According to HSE06, a neutral Sc-on-Ga antisite in ScGaAlN3 (P63mc) (36-atom cell) has a calculated largest energy gap near the Fermi level of 4.344 eV and a calculated energy of the lowest unoccupied state relative to the highest occupied state of 4.344 eV. According to GGA-PBEsol, a Bi dopant on a Ge site in orthorhombic calcium metagermanate perovskite (1-in-8 replacement) has a calculated largest energy gap near the Fermi level of 1.445 eV and a calculated energy of the lowest unoccupied state relative to the highest occupied state of 0.047 eV. At the r²SCAN+rVV10 level, AlWO4 (#12) shows a calculated largest energy gap near the Fermi level of 1.407 eV and a calculated energy of the lowest unoccupied state relative to the highest occupied state of 1.407 eV. According to HSE06, a Li dopant on a Hg site (site 2 of 3) in Zn2Hg3Se5 (#8) (1-in-9 replacement) has a calculated largest energy gap near the Fermi level of 0.927 eV and a calculated energy of the lowest unoccupied state relative to the highest occupied state of 0.000 eV. According to r²SCAN+rVV10, a neutral Sn vacancy (3-fold site) in Sn2CdPbS4 (#6) (32 atoms per supercell) has a calculated largest energy gap near the Fermi level of 0.529 eV and a calculated energy of the lowest unoccupied state relative to the highest occupied state of 0.529 eV. At the HSE06 level, Sr2ZnAsBi (P-1) shows a calculated largest energy gap near the Fermi level of 0.598 eV and a calculated energy of the lowest unoccupied state relative to the highest occupied state of 0.598 eV. At the HSE06 level, a neutral S vacancy (site 1 of 5) in Zn2Hg2MgS5 (#160) (30 atoms per supercell) shows a calculated largest energy gap near the Fermi level of 1.205 eV and a calculated energy of the lowest unoccupied state relative to the highest occupied state of 1.205 eV. At the DD-r²SCANH level, titanium(IV) oxide-II shows a calculated largest energy gap near the Fermi level of 4.347 eV and a calculated energy of the lowest unoccupied state relative to the highest occupied state of 4.347 eV. Measurements on TiO2 (Pbcn) find a band gap of 3.18 eV (powder, nanostructure, valence-loss EELS and UV-VIS diffuse reflectance). According to HSE06, a Cl dopant on an O site (6-fold site) in Lu2Ba2O5 (#123) (1-in-20 replacement) (remark: doubtful) has a calculated largest energy gap near the Fermi level of 2.017 eV and a total spin magnetic moment of the cell of 1 μ_B. At the HSE06 level, a Mo dopant on a Ti site in LiNbO3-type zinc metatitanate (#161) (1-in-8 replacement) shows a calculated largest energy gap near the Fermi level of 1.882 eV, a calculated energy of the lowest unoccupied state relative to the highest occupied state of 1.631 eV, a total spin magnetic moment of the cell of 2 μ_B and a maximum spin magnetic moment on a single atom of 1.643 μ_B. When undoped ZnTiO3 (R-3) is measured, the band gap is 3.06 eV. At the BLYP level, Al4Sb3P (#215) shows a calculated largest energy gap near the Fermi level of 0.909 eV and a calculated energy of the lowest unoccupied state relative to the highest occupied state of 0.909 eV. According to LDA, TaLi7O6 (#146) has a calculated largest energy gap near the Fermi level of 4.437 eV and a calculated energy of the lowest unoccupied state relative to the highest occupied state of 4.437 eV. At the HSE06 level, a neutral O vacancy (site 4 of 4) in CuMn2As2O8 (#2) (26 atoms per supercell) (remark: doubtful) shows a calculated largest energy gap near the Fermi level of 2.468 eV. At the DD-r²SCANH level, RbSO4F (#2) shows a calculated largest energy gap near the Fermi level of 8.677 eV and a calculated energy of the lowest unoccupied state relative to the highest occupied state of 8.677 eV. According to GGA-PBEsol, a Bi dopant on a Te site in Cu2NaKTe2 (#164) (1-in-8 replacement) (remark: doubtful) has a calculated largest energy gap near the Fermi level of 0.310 eV. At the HSE06 level, a neutral Br vacancy in hexagonal lanthanum tribromide (24 atoms per supercell) shows a calculated largest energy gap near the Fermi level of 3.570 eV, a calculated energy of the lowest unoccupied state relative to the highest occupied state of 0.969 eV, a total spin magnetic moment of the cell of 1 μ_B and a maximum spin magnetic moment on a single atom of 0.179 μ_B. Measurements on undoped LaBr3 (P63/m) find an optical gap of 5.4 eV (10 K, synchrotron luminescence excitation spectra). At the r²SCAN level, Sn substituting for In in a sheet of InS (1 in 18) shows a calculated largest energy gap near the Fermi level of 1.655 eV and a calculated energy of the lowest unoccupied state relative to the highest occupied state of 0.000 eV. According to HSE06, a P dopant on a Se site in ZnCdSeTe (#160) (doped with 14.3% phosphorus) has a calculated largest energy gap near the Fermi level of 0.917 eV and a calculated energy of the lowest unoccupied state relative to the highest occupied state of 0.000 eV. At the HSE06 level, a Ga dopant on a Sn site in Si5Ge4Sn (#8) (1-in-5 replacement) (remark: doubtful: the k-mesh, or the interpolation on it, may be too coarse) shows a calculated largest energy gap near the Fermi level of 0.601 eV. At the DD-PBE0 level, a Te dopant on a Se site (next to 2 Al and 1 As) in AlAsSe3 (#12) (1-in-18 replacement) shows a calculated largest energy gap near the Fermi level of 1.259 eV and a calculated energy of the lowest unoccupied state relative to the highest occupied state of 1.259 eV. According to LDA+U, RhInF6 (#148) has a calculated largest energy gap near the Fermi level of 1.377 eV and a calculated energy of the lowest unoccupied state relative to the highest occupied state of 1.377 eV. According to HSE06, an As dopant on a Se site in HgAg2SiS2Se2 (#5) (1-in-8 replacement) has a calculated largest energy gap near the Fermi level of 0.712 eV and a calculated energy of the lowest unoccupied state relative to the highest occupied state of 0.000 eV. At the r²SCAN0 level, Nb substituting for V (site 2 of 2) in HfV2MoO10 (Pmn21) (1 in 4) shows a calculated largest energy gap near the Fermi level of 4.643 eV and a calculated energy of the lowest unoccupied state relative to the highest occupied state of 4.643 eV. At the HISS level, a neutral O vacancy (3-fold site) in AlSc3O6 (#12) (40 atoms per supercell) shows a calculated largest energy gap near the Fermi level of 4.069 eV and a calculated energy of the lowest unoccupied state relative to the highest occupied state of 1.829 eV. At the PBE0 level, an Au dopant on a Mg site in Mg6SiO8 (#225) (1-in-12 replacement) (remark: doubtful: the run may have ended in a false, metastable or unconverged electronic or spin state) shows a calculated largest energy gap near the Fermi level of 2.142 eV, a calculated energy of the lowest unoccupied state relative to the highest occupied state of 0.000 eV, a total spin magnetic moment of the cell of 0.000 μ_B and a maximum spin magnetic moment on a single atom of 0.000 μ_B. According to HSE06, an Al dopant on a Ga site (site 4 of 5) in Ga5In3P7As (#25) (1-in-10 replacement) has a calculated largest energy gap near the Fermi level of 1.823 eV and a calculated energy of the lowest unoccupied state relative to the highest occupied state of 1.823 eV. At the LDA level, PtK2Te2 (#12) shows a calculated largest energy gap near the Fermi level of 0.628 eV and a calculated energy of the lowest unoccupied state relative to the highest occupied state of 0.628 eV. According to BLYP, WAlLaO6 (#149) has a calculated largest energy gap near the Fermi level of 3.094 eV and a calculated energy of the lowest unoccupied state relative to the highest occupied state of 3.094 eV. According to DD-RSH-CAM, TiSnO3 (#2) has a calculated largest energy gap near the Fermi level of 4.306 eV and a calculated energy of the lowest unoccupied state relative to the highest occupied state of 4.306 eV. Experiment gives TiSnO3 (R-3) a band gap of 1.82 eV (powder, diffuse reflectance). According to DD-RSH-CAM, strontium hafnium oxide (#63) has a calculated largest energy gap near the Fermi level of 6.870 eV and a calculated energy of the lowest unoccupied state relative to the highest occupied state of 6.870 eV. Measurements on SrHfO3 (cubic perovskite, Pm-3m) find a band gap of 6.1 eV. According to HSE06, PtTl2Cl5Br (#107) has a calculated largest energy gap near the Fermi level of 2.765 eV and a calculated energy of the lowest unoccupied state relative to the highest occupied state of 2.765 eV. According to HSE06, a Sn dopant on an In site in In2GeSiO7 (#8) (1-in-6 replacement) has a calculated largest energy gap near the Fermi level of 3.782 eV and a calculated energy of the lowest unoccupied state relative to the highest occupied state of 0.000 eV.